compound; symmetry; system; theory; remark; result; experiment
K3NaNb4O12; Im-3m; -1.2% biaxial strain in the (111) plane; M11; -; computed smallest direct gap 8.339 eV; -
CBr4 phase II; -; at 4 GPa; r²SCAN+D3(BJ); -; computed smallest direct gap 2.723 eV; -
SiH3BrClF; Pnma; -; HSE06+D3(BJ); -; computed smallest direct gap 3.839 eV; -
GeSnO3; R3m; -; QSGW; -; computed smallest direct gap 5.199 eV; -
SbPSe4; P-1; -; HSE06+D3; -; "computed smallest direct gap 1.750 eV; hole mass (harmonic mean over directions) 1.003 m_e"; -
Cd3Hg2Se5; Imm2; -; N12-SX; -; computed smallest direct gap 0.742 eV; -
Mg3ZnIn2P2N8; P1; -; HSE; -; computed smallest direct gap 3.170 eV; -
S; P21/c; -2.4% biaxial strain in the (100) plane; HSE03; -; computed smallest direct gap 3.091 eV; -
Sb7O5F11; C2; at 5 GPa; GGA-PBEsol; -; computed smallest direct gap 3.664 eV; -
MgZn3S3Te; P3m1; -; HSE; -; computed smallest direct gap 1.324 eV; -
C14H10N4O4; P-1; -2.4% uniaxial strain along [100], other dimensions held; r²SCAN+D3(BJ); -; computed smallest direct gap 2.806 eV; -
InS; Pnnm; -; HSE; -; "computed smallest direct gap 2.675 eV; hole mass (harmonic mean over directions) 0.674 m_e"; smallest direct gap 2.58 eV (orthorhombic, single crystal, 10 K, optical absorption)
Pb6CdS7; I4/mmm; -; HSE; -; computed smallest direct gap 1.243 eV; -
C34H42N6NiS4; P-1; at 1.5 GPa; HSE06+D3(BJ); doubtful: the cell isn't fully relaxed; computed smallest direct gap 1.357 eV; -
Sr2SnI6; R-3m; -; optB88-vdW; -; computed smallest direct gap 2.115 eV; -
Si5H10N2Te2; C2/c; at 6 GPa; SG4; -; computed smallest direct gap 1.752 eV; -
Cu2HgSnTe4; I-42m; +3% biaxial strain in the (100) plane; HSE; -; computed smallest direct gap 0.172 eV; -
LiLa2AgO2S2; P-4m2; -; GGA-PBEsol; -; computed smallest direct gap 2.269 eV; -
Cs2GaH4F; P4/mmm; -; vdW-DF3-opt1; -; computed smallest direct gap 1.306 eV; -
Ba2Bi2O7; C2/m; -; WC; -; computed smallest direct gap 1.250 eV; -
GeSe2; I-42d; -1.5% biaxial strain in the (110) plane, other dimensions held; HSE; -; "computed smallest direct gap 2.818 eV; energy relative to the unstrained cell 2.045 meV/atom; mean in-plane stress, positive in tension -0.779 GPa"; unstrained GeSe2 (P21/c): band gap 2.74 eV (at an unstated temperature)
Li2CdTe2; P21/m; -; GGA-PBEsol; -; computed smallest direct gap 0.967 eV; -
SrSi4O9; P-6c2; on the lattice of BaSi4O9; GGA-PBEsol; -; computed smallest direct gap 4.472 eV; -
BaSrSc4O8; P-31m; -; r²SCAN; -; computed smallest direct gap 4.717 eV; -